beta-tellurium trioxide; DFT-r2SCAN; bulk modulus K 112 GPa
Ti₃O₃F₆·H₂O in Cmm2, No. 35; r2SCANh; calculated bandgap 3.82 eV
WO2 in P21/c; r2SCAN+U; volume 12.0 Å³ per atom; vs observed: volume = 11.09 Å³/atom (diffraction)
copper antimony ditelluride in P3m1, No. 156; strained cells' levels (r2SCAN, without spin-orbit coupling); deformation potential E_def of the valence band 2.9 eV
BaSnSb2 in I-42d, temperature: 300, bands: hse06, doping: 20; Boltzmann transport with scattering in proportion to the density of states (r2SCAN's bands fitted to HSE06's, with spin-orbit coupling); Seebeck coefficient at 300 K and an electron concentration of 10²⁰ cm⁻³ with a scattering rate proportional to the density of states -3 μV K⁻¹; Seebeck coefficient α at 300 K for 10²⁰ cm⁻³ hole doping with relaxation time τ ∝ 1/DOS 12 μV K⁻¹
Mn₂NiBe in P4/nmm, No. 129, (211)-oriented surface; DFT-r2SCAN; workfunction 3.98 eV
Be₅PoTe₄ in R3m, No. 160, temperature: 300, mass of: Po, mass: 79.0; Boltzmann equation in r2SCAN+rVV10, with Po's mass set to 79; average lattice thermal conductivity at 300 K (BTE, r2SCAN) with the atomic mass of one element changed 56.10 W/m-K; phonon thermal conductivity κph in the highest-κ direction at 300 K, from the Boltzmann equation with r2SCAN and a modified mass for one element 66.26 W/m-K; r2SCAN BTE phonon thermal conductivity κph in the direction of poorest heat conduction at 300 K, with one element assigned a different mass 35.76 W/m-K; lattice thermal conductivity anisotropy κ_max/κ_min at 300 K with one element's mass changed (BTE, r2SCAN) 1.85; κ_lat (avg., isotopically pure, 300 K, r2SCAN-BTE, mass of one element modified) 90.73 W/m-K; r²SCAN BTE mode-averaged phonon linewidth normalized by frequency at 300 K with mass substitution on one element 0.21 %
CaCu₇O₈ in P4₂/m, No. 84; r2SCAN+U; mass per unit volume 6.10 g/cm^3; energy relative to the most stable decomposition products 55 meV per atom
Sc₃ZnO in Pm-3m, No. 221; DFT-r2SCAN; mass per unit volume 4.37 g/cm^3; energy relative to the most stable decomposition products -53 meV per atom; cohesive energy 4.80 eV atom⁻¹; DOS(EF) 0.42 per eV per atom
vanadium dioxyfluoride in Cc, No. 9; DFT-r2SCAN; mass per unit volume 3.44 g/cm^3; energy relative to the most stable decomposition products 2 meV per atom; cohesive energy 5.45 eV atom⁻¹
WMoS₄ in P-6m2, No. 187; vdW-DF-cx; total magnetic moment per atom 0.00 μB/atom
trifluorosulfonium tetrafluoroborate in P6₃mc, No. 186; HSE06+D3; total magnetic moment per atom 0.00 μB/atom
Nb2V4O9 in Pbcn; r2SCAN+U with independent particles and r2SCAN+U's gap; polarization anisotropy of the absorption onset 0.05 eV; high-frequency dielectric constant ε∞ in the independent-particle approximation 8.25; α(589 nm) 33.97 per μm; theoretical maximum solar cell efficiency for a film 30 nm thick 19.9 %
Zn₄Ga₃B₃O₁₃ in P-43n, No. 218; DFT-HSE06; calculated direct gap Eg^dir 4.45 eV
BaMg2Bi2 in Pnma, temperature: 600, bands: hse06, carriers: electrons, doping: 19; strained cells' stresses (r2SCAN+rVV10); longitudinal elastic stiffness given to AMSET 61 GPa
Ta5GaSn2 in I4/mcm; r2SCAN+rVV10; mass per unit volume 14.02 g/cm^3; energy relative to the most stable decomposition products 14 meV per atom; cohesive energy 6.56 eV atom⁻¹; DOS(EF) 0.56 per eV per atom
BeAl₂SiO₆ in Pnma, No. 62; DFT-r2SCAN; shear modulus G 171 GPa; modulus of elasticity in tension 418 GPa
Ba₃Sc₂Ir₂O₁₂ in Pn-3m, No. 224, (110)-oriented surface; DFT-r2SCAN; specific surface energy 1.22 J m⁻²
Nb₆PbTe in P4/nmm, No. 129, (001)-oriented surface; r2SCAN+rVV10; specific surface energy 0.29 J m⁻²
Li₄Nd₃Ge₄ in Immm, No. 71, (010)-oriented surface; DFT-r2SCAN; workfunction 3.28 eV
NdB3O6 in C2/c; DFT-r2SCAN; E_f -2.96 eV atom⁻¹
Be₅O₂N₂ in P6₃/mmc, No. 194; DFT-r2SCAN; mass per unit volume 2.82 g/cm^3; energy relative to the most stable decomposition products 54 meV per atom; cohesive energy 5.75 eV atom⁻¹
Si2Te3 in R-3m; DFT-r2SCAN; median-to-maximum ratio of the plasma frequencies along the three principal axes 1; flat-surface solar absorptance 49 %; quasi-static Q_LSPR (−ε1/ε2) at 1550 nm 0.61; 1550 nm reflectivity 64 %; difference in %R between polarizations (λ = 1550 nm) 42 points
Li2Al2GeP4 in I222; DFT-r2SCAN; volume 19.0 Å³ per atom